{"compound": "PtPb2", "space_group": "P31m, trigonal", "method": "r2SCAN meta-GGA", "mean distance to the nearest neighbour [Å]": 2.818, "lattice constant a [Å]": 6.626, "lattice constant c [Å]": 6.180, "mean distance from the Pb site to its 3 nearest neighbours [Å]": 2.837}
{"compound": "AlGa5P6", "space_group": "Cm, monoclinic", "method": "SevenNet-l3i5 (machine-learned potential)", "energy of formation [eV/atom]": -0.46}
{"compound": "MgZnO2", "space_group": "P3m1, trigonal", "system": "P3m1 chemical order, 17% hetero-pairs", "method": "optB88-vdW", "volume [Å³/atom]": 12.2}
{"compound": "HfZrGe2O8", "space_group": "I-4, tetragonal", "system": "+3% equibiaxial strain in (100), other strain components zero", "method": "HSE06@PBE", "calculated smallest direct gap [eV]": 5.487}
{"compound": "beta-Ti", "method": "DFT (PBE)", "density of states within about 0.2 eV of the Fermi level [states/eV per atom]": 2.318, "mean Fermi velocity [10⁵ m/s]": 2.975}
{"compound": "W2MoO9", "space_group": "Cmmm, orthorhombic", "system": "-0.75% biaxial strain parallel to (001)", "method": "r2SCAN meta-GGA", "remark": "doubtful", "mean electron mass [m_e]": 0.26}
{"compound": "ZrTaNb4N6", "space_group": "P3m1, trigonal", "system": "+0.75% biaxial strain parallel to (0001)", "method": "DFT (PBEsol)", "strain normal to the (0001) plane [%]": -0.386}
{"compound": "Sr2MgWO6", "space_group": "I4/m, tetragonal", "system": "-3.6% equibiaxial strain in (001), other strain components zero", "method": "DFT-LDA", "calculated smallest direct gap [eV]": 3.082, "measured": "unstrained Sr2MgWO6 (I4/m): optical gap = 3.6 eV (at room temperature, from the onset of optical absorption)"}
{"compound": "SiSn", "space_group": "P3m1, trigonal", "method": "DFT (PBEsol)", "lowest optical phonon at the zone centre (negative if imaginary) [cm⁻¹]": 46.18}
{"compound": "In2TeSe", "space_group": "Cm, monoclinic", "system": "Cm chemical order, 41% hetero-pairs", "method": "PBE+D3(BJ)", "energy relative to the Cm order with 48% unlike pairs [meV/atom]": 0.004}
{"compound": "Hf4C3N", "space_group": "Pm-3m, cubic", "method": "DFT (PBEsol)", "volume [Å³/atom]": 12.0}
{"compound": "IrNiGeSi", "space_group": "Pmn2_1, orthorhombic", "method": "DFT (PBE)", "volume [Å³/atom]": 14.3}